Task: estimate the PBEsol result for PdPt7Ge2 (Cm, #8).
Answer: isotropic aggregate VP 4.263 km s⁻¹, speed of sound (shear waves, polycrystal) 1.950 km s⁻¹ and Debye temperature from elastic wave velocities 260.6 K

Q: What does MS-B86bl give for Ca2BN2Br (R-3m, #166)?
A: The heat of formation is -1.37 eV/atom.

Q: What does rVV10 give for Ti2TaNi (P4/mmm, #123)?
A: The DOS within ~0.2 eV of EF is 0.977 states/eV per atom and the mean magnitude of the group velocity on the Fermi surface is 2.732 10⁵ m/s.

Q: What does r2SCAN+SOC give for AgBiF4 (I41/amd, #141)?
A: The volume is 15.1 Å³ per atom.

Task: estimate the PBEsol result for Mn2P (P4/nmm, #129) (on the lattice of Mn2As).
Answer: lowest optical phonon frequency at Γ (imaginary shown as negative) 36.48 cm-1

Experiment gives TaPt2 (Cmcm) a volume of 15.90 Å³/atom (diffraction).
Task: estimate the PBEsol result for TaPt2 (Cmcm, #63).
Answer: volume 15.9 Å³ per atom

Q: What does HSE06 give for Ca2CdO3 (P-3m1, #164)?
A: The calculated lowest direct bandgap is 3.971 eV.

Q: What does vdW-DF3-opt2 give for LaAgGaIn (F-43m, #216)?
A: The volume is 23.0 Å³ per atom.